Simulation summary

PdGeTeO6 [C2], no spin
functional: r²SCAN
volume per atom: 11.7 Å³ per atom

BSe2Ta2 [No. 166]
functional: r2SCAN+rVV10
volume per atom: 17.4 Å³ per atom

B6FeV [No. 31]
functional: r²SCAN
volume per atom: 7.4 Å³ per atom

Pt2AlO6 [P42/mnm]
functional: r²SCAN
volume per atom: 10.2 Å³ per atom

Cl4SSc4Se3 [No. 6]
functional: r2SCAN+D4
volume per atom: 25.0 Å³ per atom

Ge2N3Ta4 [No. 187]
functional: r²SCAN
volume per atom: 12.9 Å³ per atom

C3TaTi2 [No. 71]
functional: r²SCAN
volume per atom: 10.5 Å³ per atom

AlMn2O8Sc3 [No. 212]
functional: r2SCANh
volume per atom: 11.6 Å³ per atom

Cu3Ge5P6 [I-43m]
functional: r2SCAN+rVV10
volume per atom: 17.6 Å³ per atom

Co3Fe2GaNiSi [No. 31]
functional: r²SCAN
volume per atom: 11.3 Å³ per atom

NbS2Sn [No. 194]
functional: r²SCAN
volume per atom: 21.1 Å³ per atom
measured: volume 20.78 Å³/atom (diffraction)

GeSbZr [No. 129]
functional: r²SCAN
volume per atom: 21.2 Å³ per atom